{"compound": "YPt3H4", "space_group": "P63/mmc", "method": "r2SCAN meta-GGA", "net magnetic moment μ [μB per atom]": 0.0}
{"compound": "Th₃Tl₅", "space_group": "Cmcm", "method": "r2SCAN+rVV10", "net magnetic moment μ [μB per atom]": 0.0}
{"compound": "Hg₉O", "space_group": "R-3m", "method": "r2SCAN meta-GGA", "computed VBM–CBM gap [eV]": 0.0}
{"compound": "BaRhH₂", "space_group": "P3₁21", "method": "r2SCAN+rVV10", "ωp (maximum over directions) [eV]": 3.99, "range of the plasma energy ħω_p over all directions (highest minus lowest) [eV]": 0.18}
{"compound": "Ca₂Mg₂Cd", "space_group": "I4/mmm", "method": "r2SCAN meta-GGA", "photon-energy span of the hyperbolic band [eV]": 0.00, "metric chroma (C*)": 6, "color coordinate L*": 91, "a* (CIE 1976 L*a*b*)": -2, "b* (yellowness/blueness)": 6, "smallest eigenvalue of the plasma frequency tensor [eV]": 5.55}
{"compound": "Ba₂AgPS", "space_group": "P6₃/mmc", "system": "gap: HSE06, wavelength: 589, thickness: 500", "method": "r2SCAN with independent particles and HSE06's gap, at 589 nm", "index of refraction n for 589 nm light": 3.13, "birefringence at 589 nm": 0.503}
{"compound": "Ti₇InH₄", "space_group": "P4/mmm", "method": "DFT (PBEsol)", "formation energy [eV per atom]": -0.3}
{"compound": "CrSCl", "space_group": "I4₁md", "method": "r2SCAN+rVV10", "electron effective mass m* [m_e]": 1.02}
{"compound": "HfTi₂N₃", "space_group": "P-3m1", "method": "r2SCAN meta-GGA", "mass density [g/cm3]": 8.55, "cohesive energy (E_coh) [eV per atom]": 6.91, "electronic density of states at the Fermi level N(EF) [per eV per atom]": 0.36}
{"compound": "DyOF", "space_group": "R-3m", "method": "r2SCAN meta-GGA", "remark": "4f moments left out", "net magnetic moment μ [μB per atom]": 0.0}
{"compound": "TaO₂Br", "space_group": "Cmcm", "method": "derived from perturbation theory for the dielectric response (r2SCAN)", "refractive index for light polarised along the slowest principal axis": 2.37, "maximum principal value of the tantalum Born effective charge tensor [e]": 9.72}
{"compound": "SrCu2(BO3)2", "space_group": "I-42m", "method": "r2SCAN meta-GGA", "net magnetic moment μ [μB per atom]": 0.0}
{"compound": "Cu2CoRhO4", "space_group": "R-3m", "method": "r2SCAN meta-GGA", "formation energy [eV per atom]": -0.9}
{"compound": "NbOClF", "space_group": "C2", "system": "gap: HSE06, wavelength: 459, thickness: 500", "method": "r2SCAN+rVV10 with independent particles and HSE06's gap, at long wavelengths", "independent-particle refractive index in the long-wavelength limit": 2.14, "zero-frequency birefringence at the independent-particle level": 0.423}
{"compound": "β-TaON", "space_group": "P2₁/c", "method": "r2SCAN meta-GGA", "mass density [g/cm3]": 10.95, "formation energy with respect to competing phases [meV/atom]": -53, "cohesive energy (E_coh) [eV per atom]": 7.37}
{"compound": "Li₂PdPt", "space_group": "P6₃/mmc", "method": "r2SCAN meta-GGA", "cell volume per atom [Å³/atom]": 14}
{"compound": "K₄BeP₂", "space_group": "R-3m", "method": "r2SCAN meta-GGA", "cell volume per atom [Å³/atom]": 32, "measured": "volume = 32.36 Å³/atom (diffraction)"}
{"compound": "ZrGeSb", "space_group": "P4/nmm", "method": "PBEsol, at 300 K with vibrations", "vibrationally corrected PBEsol equilibrium volume at 300 K [Å³/atom]": 20.78}
{"compound": "ordered Ba₀.₅Sr₀.₅ThN₂", "space_group": "R-3m", "method": "HSE06 hybrid DFT", "computed minimum vertical gap between the valence and conduction bands [eV]": 1.22, "computed energy gap including spin-orbit interaction [eV]": 0.94}
{"compound": "K₃Be₄P₅O₁₈", "space_group": "P2/c", "method": "a learned potential, on a structure that the potential relaxed and DFT didn't", "MLIP-relaxed volume (no DFT relaxation) [Å³/atom]": 14.27, "E_f (MLIP energy and geometry, not DFT-relaxed) [eV per atom]": -2.744, "MLP-predicted formation energy with respect to competing phases for a structure relaxed by the MLP only, without DFT [meV/atom]": 51}
{"compound": "RbNbBr₃Cl₃", "space_group": "R3", "method": "r2SCAN+rVV10", "net magnetic moment μ [μB per atom]": 0.0}
{"compound": "RbGe₃NbO₉", "space_group": "P-6c2", "method": "HSE06 hybrid DFT", "computed VBM–CBM gap [eV]": 5.2}
{"compound": "Sr₁₉Sn₅Te₂₄", "space_group": "Pm", "system": "gap: HSE06, wavelength: 589, thickness: 500", "method": "r2SCAN+rVV10 with independent particles and HSE06's gap, where absorption reaches 1 per μm", "optical absorption edge taken at α = 1 μm⁻¹ [eV]": 1.53}
{"compound": "ZrCl₂F", "space_group": "Cmcm", "method": "r2SCAN, from the optical spectrum", "intraband plasma frequency [eV]": 2.57}